First-principles data

With r²SCAN+rVV10, we obtain for the (100) surface of Au2TlSb2 in C2/m an E_vac − EF of 3.96 eV.
With r²SCAN+rVV10, we obtain for Nb5Se8 in C2/m a V/N of 20.8 Å3/atom.
With r²SCAN+rVV10, we obtain for H(i) in MgHg2Se3 in Imm2 (remark: may include the filling of a band) an Eb of one added H atom of -1.12 eV.
Calculations on 2H-MoS2 in P63/mmc with r²SCAN+D4 yield a calculated monolayer Eg,dir − Eg of 0.06 eV, an isolated-layer ionization energy IE (work function if metallic) of 6.12 eV, a work function difference ΔΦ between the two faces of a free-standing layer of 0.00 eV, a calculated band gap increase from bulk to freestanding monolayer of 0.69 eV and an isolated-layer net areal moment density m/A of 0 μB per nm².
In experiments on NbO2 (I41/a), the volume is 11.72 Å³/atom (diffraction). With DFT (r2SCAN), we obtain for rutile NbO2 in P42/mnm a V/N of 11.8 Å3/atom.
Calculations on a (101) slab of CdZnGe2P4 in I-4 with DFT (r2SCAN) yield a surface energy of 0.79 J/m².
When KTaO3 (Pm-3m) is measured, the bulk modulus is 230 GPa. With DFT (r2SCAN), we obtain for cubic perovskite KTO a bulk elastic modulus of 209 GPa.
Calculations on La2ICl5 in Cm with r²SCAN+rVV10 yield a V/N of 35.6 Å3/atom.